Simulation summary

InBNP [R3m], at 10 GPa
functional: SCAN+rVV10
cell volume per atom: 13 Å^3/atom

Ga$_{2}$Al$_{2}$PAs$_{3}$ [Fmm2], +1.5% biaxial strain parallel to (001), zero out-of-plane strain
functional: GGA-PBEsol
remark: doubtful
static dielectric constant ε$_{0}$: 13

Sc3HfSn2N2 [P3m1]
functional: r²SCAN
basal-plane ρ$_{e}$-ph at 300 K: 14.69 μΩ cm
c-axis electron-phonon resistivity at 300 K: 86.80 μΩ cm
λ$_{ep}$: 0.305
mean free path of electrons at 300 K: 8.862 nm

Nb2Ti2CN3 [Pm]
functional: r²SCAN
cell volume per atom: 11 Å^3/atom

BaPbHfZrO$_{6}$ [Cm]
functional: HSE06+BSE
BSE refractive index at 589 nm: 2.406

CaBiAlO4 [C2/m]
functional: HISS
calculated bandgap: 5.6 eV

WMo$_{2}$S$_{2}$Se$_{4}$ [Cm]
functional: r2SCAN+D3(BJ)
E$_{f}$: -0.8 eV per atom

Ruddlesden-Popper barium orthostannate [I4/mmm], +1.5% shear deformation between [001] and [100]
functional: GGA-PBEsol
energy difference ΔE with respect to the unstrained lattice: 0.487 meV per atom
shear component of the stress tensor: 0.642 GPa

wurtzite gallium phosphide
functional: r2SCAN50
calculated bandgap: 4.4 eV
experimental value: GaP (P63mc): band gap 2.19 eV (nanostructure, film, 10 K, photoluminescence excitation)

ScInAl$_{2}$N$_{4}$ [C2/m]
functional: LAK
remark: doubtful: it includes the strain energy of another functional's geometry
E$_{f}$: -1.1 eV per atom

Ag$_{2}$P$_{2}$O$_{7}$ [C2/m]
functional: MACE-MPA-0 (machine-learned potential)
remark: doubtful: the result may have an error that comes from the set-up or the analysis; without LO-TO splitting
ω$_{max}$(Γ): 987 cm-1

Ag4TiS4 [I-42m]
functional: PBEsol+DMFT
calculated bandgap: 1.3 eV

Nb$_{2}$GeSn [R$\bar{3}$m], at the lattice parameters of Pb$_{2}$GeSn
functional: PET-OMat-S (machine-learned potential)
softest optical mode frequency at q = 0 (negative if unstable): -42.43 cm-1

V$_{5}$Mo [P$\bar{3}$m1]
functional: HSE
density of states within about 0.2 eV of the Fermi energy: 0.906 states/eV per atom

rock salt lanthanum monoxide, ε$_{biax}$ = -1.5% in the (001) plane
functional: GGA-PBEsol
cell volume per atom: 16 Å^3/atom

TiCo2Pt [Cmmm]
functional: r²SCAN
remark: doubtful
density of states within about 0.4 eV of the Fermi energy: 0.526 states/eV per atom
electron spin polarization in an energy window around E$_{F}$: -82.40 %
max. atomic spin moment m$_{s}$: 1.413 μ_B

KCuSe [Cmcm], on the lattice of KCuS
functional: r²SCAN
average nearest-neighbor distance ⟨d$_{NN}$⟩: 2.547 Å
average distance from the Se site to its 2 nearest neighbors: 2.251 Å

Ta$_{2}$SiC [Immm]
functional: GGA-PBEsol
bulk elastic modulus: 191 GPa

Li$_{2}$PbGeS$_{4}$ [I$\bar{4}$2m]
functional: vdW-DF3-opt2
E$_{f}$: -0.9 eV per atom

V$_{3}$Ag$_{4}$ [P6/mmm]
functional: r²SCAN
cell volume per atom: 15 Å^3/atom

FeCl4 [Cmmm]
functional: r2SCAN+rVV10
cell volume per atom: 23 Å^3/atom

La$_{2}$AgPt$_{5}$Al$_{4}$ [Cmmm]
functional: r²SCAN
highest Gamma-point phonon wavenumber of the calculated cell: 390.4 cm-1
formation energy referenced to the P6/mmm phases of LaAg$_{3}$Al$_{2}$ and LaPt$_{3}$Al$_{2}$: 10.72 meV per atom

ZrHf$_{2}$O [Cmmm]
functional: GGA-PBEsol
calculated bandgap: 0.0 eV

IBr$_{3}$ [P$\bar{1}$]
functional: r2SCAN+D3(BJ)
cell volume per atom: 35 Å^3/atom

PtAu$_{2}$ [P$\bar{3}$m1]
functional: vdW-DF-C09
softest optical mode frequency at q = 0 (negative if unstable): 51.96 cm-1

CoAsO4 [C2/m]
functional: r2SCAN+D3(BJ)
remark: doubtful
harmonic mean of the directional hole effective masses: 4.154 m_e

Hf$_{2}$MoPt [Fm$\bar{3}$m]
functional: HSEsol
calculated bandgap: 0.0 eV

half-Heusler MgPdSb
functional: r²SCAN
density of states within about 0.2 eV of the Fermi energy: 0.397 states/eV per atom
average Fermi velocity: 8.455 10⁵ m/s
unscreened plasma energy averaged over polarisation directions: 6.266 eV
orientation-averaged ρλ product: 11.48 10⁻¹⁶ Ω m²

Cu4TiTe4 [I-42m], +1.5% uniaxial strain along [110], other dimensions held
functional: HISS+SOC
calculated bandgap: 1.6 eV

Nb1 Ru2 Ta2 W1 [#65]
functional: HSE
calculated bandgap: 0.0 eV

GeH$_{3}$Cl (chlorogermane) [Cmc2$_{1}$], at a pressure of 4.5 GPa
functional: r2SCAN+D3(BJ)
remark: without LO-TO splitting
ω$_{max}$(Γ): 2303 cm-1

Sr$_{2}$P$_{2}$O$_{7}$ (strontium pyrophosphate) [C2/m]
functional: GGA-PBEsol
bulk elastic modulus: 82 GPa